Calculated properties

Crystal & Space group & System & Functional & Result & expt. \\
\hline
Mn$_{3}$Co$_{4}$Si & #139 & - & r2SCAN+DMFT at 600 K with a fixed double counting, paramagnetic & paramagnetic DMFT band gap 0.0 eV; largest instantaneous local magnetic moment along one axis from DMFT 3.48 Bohr magnetons; largest screened local moment along one axis from paramagnetic DMFT 3.25 Bohr magnetons & - \\
HfTi$_{2}$N$_{4}$ & #63 & - & r2SCAN+rVV10 & net spin moment 0.00 μ_B/atom & - \\
Ca$_{3}$MgTe$_{4}$(01-18) slab & #166 & - & r²SCAN & VBM depth below vacuum 4.95 eV & - \\
ordered CdW$_{0.5}$Mo$_{0.5}$O$_{4}$ & #82 & - & r²SCAN & E$_{f}$ -1.99 eV atom⁻¹ & - \\
NaGaTe2 & I4/mcm & - & r2SCAN+rVV10 & calculated band-gap energy 0.46 eV & - \\
CsCl-type FeRh & - & - & r2SCAN, quasi-harmonic to first order & mean linear thermal expansion coefficient at 300 K from r2SCAN 8.9 ×10⁻⁶ K⁻¹; average linear thermal expansion coefficient from 300 to 1000 K calculated with r2SCAN 9.5 ×10⁻⁶ K⁻¹; r2SCAN-calculated mean Grüneisen constant at 300 K 1.93; (∂P/∂T)_V at 300 K (r2SCAN) 5.68 MPa/K & linear thermal expansion coefficient = 9.5 10⁻⁶/K (295 K, measured value quoted from Ibarra and Algarabel) \\
Na8Si7O18 & R-3m & - & the RPA on the volume (on PBEsol's orbitals) & volume in the random-phase approximation 11.23 Å^3/atom & - \\
Al4SiC4 & Pnma & compare: mixture & PBEsol & V$_{PBEsol}$ 11.19 Å^3/atom; E$_{form}$ at the PBEsol level -0.103 eV atom⁻¹ & Al4SiC4 (P63mc): volume = 11.20 Å³/atom (298 K, diffraction) \\